Calculated properties

Cd3HgS2Se2 (space group Pmm2); PBE+D3(BJ); calculated minimum direct energy gap: 0.234 eV
MgZn2O3 (space group P3m1), P3m1 order with 33% unlike pairs; LDA; calculated minimum direct energy gap: 1.256 eV; vs lab value: MgZn2O3 (alloy, P63mc): band gap 3.99 eV (film, optical transmission)
GaB<sub>3</sub>N<sub>2</sub>As<sub>2</sub> (space group Pmm2, No. 25); rev-vdW-DF2; calculated minimum direct energy gap: 1.041 eV
2H-WSe<sub>2</sub>; GW (G₀W₀@PBE); calculated minimum direct energy gap: 1.994 eV; vs lab value: smallest direct gap 1.62 eV (spectroscopic ellipsometry)
Ta<sub>2</sub>O<sub>5</sub> (space group Cmmm, No. 65), Cmmm symmetry prior to relaxation; HSE06@PBE; calculated minimum direct energy gap: 4.597 eV; vs lab value: Ta2O5 (Amm2): band gap 4.0 eV (powder, diffuse reflectance)
ordered Hf<sub>0.75</sub>Zr<sub>0.25</sub>Se<sub>2</sub> (space group Amm2, No. 38); AM05 (remark: doubtful: the gap is so narrow that the bands may be crossed or inverted); calculated minimum direct energy gap: 0.200 eV
Pb<sub>2</sub>WTeO<sub>8</sub> (space group I-4, No. 82); PBE; calculated minimum direct energy gap: 2.584 eV
ordered W<sub>0.5</sub>Mo<sub>0.5</sub>O<sub>3</sub> (space group P42<sub>1</sub>2, No. 90); PBE; calculated minimum direct energy gap: 0.257 eV
InTaCl<sub>8</sub> (space group P2, No. 3), (010) plane strained biaxially by +0.75%; HSE06@PBE; calculated minimum direct energy gap: 4.200 eV
SeO<sub>2</sub> (space group Pmc2<sub>1</sub>, No. 26); HSE06@PBE; calculated minimum direct energy gap: 5.247 eV
GaAlO<sub>3</sub> (space group R3c, No. 161), under 5 GPa pressure; HSE06@PBE; calculated minimum direct energy gap: 6.024 eV; vs lab value: GaAlO3 (alloy, R-3c): band gap 6.45 eV (film, XPS energy-loss onset)
ordered PbS<sub>0.5</sub>Se<sub>0.5</sub> (space group R-3m, No. 166), under 4.5 GPa pressure; LAK; calculated minimum direct energy gap: 0.997 eV; vs lab value: PbS0.5Se0.5 (alloy, Fm-3m) at ambient pressure: band gap 0.33 eV (300 K)
In<sub>2</sub>AlAs<sub>3</sub> (space group P3m1, No. 156), uniaxial ε_[1-100] = -3%, ε<sub>⊥</sub> = 0; GW (G₀W₀@PBE); calculated minimum direct energy gap: 0.834 eV
SnSi<sub>5</sub>Ge<sub>6</sub> (space group C2, No. 5), uniaxial ε_[010] = +3%, ε<sub>⊥</sub> = 0; HSE06@PBE; calculated minimum direct energy gap: 0.964 eV
baddeleyite (ZrO<sub>2</sub>), (001) plane strained biaxially by +1%; PBE; calculated minimum direct energy gap: 3.574 eV; vs lab value: unstrained ZrO2 (monoclinic, P21/c): smallest direct gap 5.3 eV (electron energy loss spectroscopy)
β-CuGaO<sub>2</sub>; r²SCAN; calculated minimum direct energy gap: 0.314 eV; vs lab value: band gap 1.47 eV (powder, diffuse reflectance absorption edge)